Measurements on NiTa2O6 (P42/mnm) find an ordered moment of 1.6 μB (for Ni, 1.5 K, neutron powder diffraction). trirutile NiTa2O6 was studied in HSE06, where its computed largest spacing between adjacent energy levels near the Fermi level equals 4.363 eV, its computed energy gap between occupied and unoccupied states equals 4.363 eV and its highest spin moment of any atom equals 1.735 μ_B.